Computed values

1. ScSbSeTe2 [C2/m], sheet, 2 layers: r²SCAN+D3(BJ)+SOC ionization energy 5.26 eV
2. Nb₃Ta₁₃ [Amm2], neutral V_Nb defect (next to 2 Nb and 6 Ta), 32-atom cell, Ta-rich: MS0 (remark: doubtful: it includes the strain energy of another functional's geometry) defect formation energy 3.23 eV
3. lithium hexafluoroniobate (LiNbF₆) [R3̄]: DFT (PBEsol) lattice constant a 5.508 Å, lattice constant c 13.57 Å; vs expt.: a = 5.318, c = 13.586 Å (299 K, synchrotron powder XRD)
4. Ba2PtGa [R3m]: MVS density of states within about 0.2 eV of the Fermi level 1.128 states/eV per atom
5. copper indium disulfide (CuInS₂) [Pnma]: r²SCAN+SOC (remark: doubtful: it includes the strain energy of another functional's geometry) energy of formation -0.59 eV/atom; vs expt.: CuInS2 (I-42d): formation enthalpy -0.574 eV per atom (give or take 0.034, from 902 to 1,110 K, by Knudsen-cell mass spectrometry)
6. Al₄SrBaO₈ [P3̄1m]: DD-PBE0 calculated widest gap near the Fermi level 7.848 eV, calculated gap between filled and empty levels 7.848 eV
7. VNb₂ZrN₄ [Imm2]: DFT (r2SCAN) calculated band gap 0.00 eV
8. Al₂Zn₂Ce [I4/mmm], Cd_Zn defect, 1 in 10: PET-OMat-S (machine-learned potential) substitution energy 0.61 eV